We ran PBEsol on Y2ZnIn in P4/mmm, #123 and found that its volume per atom is 24 Å³/atom.

When La3Y3Mg2InAl3 in Imm2, #44 is calculated with PET-OMat-S (machine-learned potential), the volume per atom is 27 Å³/atom.

We ran PET-MAD-S 1.6 (machine-learned potential) on YGeTe in P4/nmm, #129 and found that its volume per atom is 26 Å³/atom.

When MgC2 in C2/m, #12 is calculated with WC, the volume per atom is 12 Å³/atom.

We ran r2SCAN on In2AlP2As in P-3m1 and found that its volume per atom is 20 Å³/atom.

When β-BeO is calculated with r2SCAN+rVV10, the volume per atom is 7 Å³/atom. Experimentally, it has a volume of 6.97 Å³/atom (diffraction).

We ran optB88-vdW on ordered CsKCdTe1.5Se0.5 in C2, #5 and found that its volume per atom is 39 Å³/atom.

We ran r2SCAN on RhAgCu4 in P4/mmm and found that its volume per atom is 13 Å³/atom.

When ordered AgAlS0.5Te0.5Se in C2, #5 (ε_biax = +1% in the (001) plane) is calculated with r2SCAN, the volume per atom is 25 Å³/atom.

We ran N12 on ordered In0.8Ga0.2P0.4Sb0.6 in R3m, #160 (ε_biax = +2.4% in the (0001) plane) and found that its volume per atom is 30 Å³/atom.

We ran PET-MAD-S 1.6 (machine-learned potential) on La2RhCuC in P4/mmm and found that its volume per atom is 22 Å³/atom.

When Cd4Zn2SeS3Te2 in C2 (-4.5% biaxial strain in the (001) plane) is calculated with HSE06, the volume per atom is 26 Å³/atom.